LaIrGa₅ (P4/mmm), in the LaCoGa₅ lattice; DFT-r2SCAN; near-Fermi-level density of states (DOS, window half-width ≈ 0.2 eV): 0.276 states/eV per atom
InGeTe₂ (R3̄m); DFT (LDA); lowest zone-center optical phonon frequency (negative if imaginary): 64.04 cm⁻¹
C49 HfGe₂, biaxial ε_∥ = -0.75%, (001) plane; HISS; calculated band gap E_g: 0.00 eV [experiment: unstrained HfGe2 (Cmcm): band gap = 0 eV (a metal, no gap)]
GeS₂ (Pnnm); r²SCANh; calculated band gap E_g: 0.79 eV [experiment: GeS2 (amorphous): optical gap = 3.2 eV (298 K, approximate)]
Sr₂SnI₆ (C2/m); r²SCAN+D3(BJ); calculated minimum vertical band gap: 2.810 eV
KLiHgF₆ (P312); DFT-r2SCAN; near-Fermi-level density of states (DOS, window half-width ≈ 0.2 eV): 1.128 states/eV per atom
2H-WSe₂; GFN1-xTB (tight binding) (remark: doubtful: it relaxed to a cell whose proportions differ from the given one's by over 8%); lowest zone-center optical phonon frequency (negative if imaginary): 23.72 cm⁻¹
PbZnSSe (P3m1); DFT-r2SCAN; mass per unit volume: 6.241 g/cc; mean nearest-neighbor separation: 2.479 Å; unit-cell edge length a: 4.085 Å; c: 7.064 Å; average of the 4 shortest interatomic distances from the Zn site: 2.461 Å
LaNiCu₂ (R3̄m), in the SrNiCu₂ lattice; DFT (LDA); near-Fermi-level density of states (DOS, window half-width ≈ 0.2 eV): 0.929 states/eV per atom; average band velocity magnitude at E_F: 2.552 10⁵ m/s
TiAlO₃ (R3̄), biaxial ε_∥ = -0.5%, (0001) plane; MACE-MPA-0 (machine-learned potential); ΔE vs. the undeformed cell: 0.610 meV per atom; mean in-plane normal stress in the tension-positive convention: -2.035 GPa
N (C2/c); rVV10; lowest zone-center optical phonon frequency (negative if imaginary): 49.91 cm⁻¹
Ca2CuO3 (Immm), +1% biaxial strain in the (100) plane; DFT-r2SCAN; unit-cell edge length a: 3.233 Å; cell parameter along the b axis: 3.822 Å; c: 12.22 Å; mass per unit volume: 4.215 g/cc; mean nearest-neighbor separation: 2.067 Å; smallest first-neighbour distance of calcium: 2.342 Å [experiment: Ca2CuO3 (Immm): a = 3.259, b = 3.779, c = 12.239 Å (diffraction, on the paper's own axes); unstrained Ca2CuO3 (Immm): density = 4.28 g/cm³ (single crystal, directly measured density)]
MgCd₂S₂Se (I4̄m2), (001) in-plane biaxial strain of +2.4%, no out-of-plane cell relaxation; DFT-r2SCAN; ΔE vs. the undeformed cell: 10.00 meV per atom; mean in-plane normal stress in the tension-positive convention: 2.691 GPa
In₃NPAs (P3m1), at 1 GPa; SCAN; near-Fermi-level density of states (DOS, window half-width ≈ 0.2 eV): 0.102 states/eV per atom
Zr₂Al (I4/mcm), under uniaxial strain of +1.5% in the [100] direction; M11-L; near-Fermi-level density of states (DOS, window half-width ≈ 0.2 eV): 1.054 states/eV per atom
AsSCl (P2₁/m); rVV10; lowest zone-center optical phonon frequency (negative if imaginary): 31.85 cm⁻¹
BaCaLaNbO6 (I-4); DFT-r2SCAN; mass per unit volume: 5.529 g/cc; mean nearest-neighbor separation: 2.159 Å; unit-cell edge length a: 5.906 Å; c: 8.701 Å; Ba–neighbour distance averaged over the 8 closest atoms: 2.892 Å; Ca–neighbour distance averaged over the 8 closest atoms: 2.699 Å
SiSe₂ (P3̄m1); PET-OMat-S+D3(BJ) (machine-learned potential); volume: 21.4 Å3/atom [experiment: SiSe2 (Ibam): volume = 28.25 Å³/atom (diffraction)]
Sc₂WC₂ (C2/c); DFT-PBEsol; formation energy from the elements: -0.55 eV per atom
MoV (Pm3̄m); PET-OMat-S (machine-learned potential); Hill-averaged shear modulus G_H: 47.35 GPa; E_Hill: 132.5 GPa; elastic stiffness constant C11: 342.7 GPa; elastic stiffness constant C12: 156.2 GPa; elastic stiffness constant C44: 29.00 GPa; polycrystalline Poisson's ratio ν (Hill average): 0.399
Sn₂GeSiO₈ (C2/m); DFT-PBEsol; B_0: 225 GPa
IrRhPt₄Al₆ (I4/mmm); DFT-r2SCAN; near-Fermi-level density of states (DOS, window half-width ≈ 0.4 eV): 0.288 states/eV per atom
ScNiAs (F4̄3m); SCAN; formation energy from the elements: -1.10 eV per atom
A15 V₃Al; PBEsol+DMFT; largest persistent d-electron local moment in the paramagnet: 0.471 Bohr magnetons; maximum instantaneous local moment of a d shell: 1.947 Bohr magnetons; mass enhancement m*/m: 1.424